monoclinic MoWS₂Se₂ [Cm], +0.5% biaxial strain parallel to (100) | PBE+D3(BJ) | volume: 18.7 Å³ per atom
cubic TaKO₃ [Pm3̄m], -3% strain applied along the [111] axis | DFT (PBE) | volume: 12.9 Å³ per atom [experiment: unstrained TaKO3 (Pm-3m): volume = 12.69 Å³/atom (298 K, diffraction)]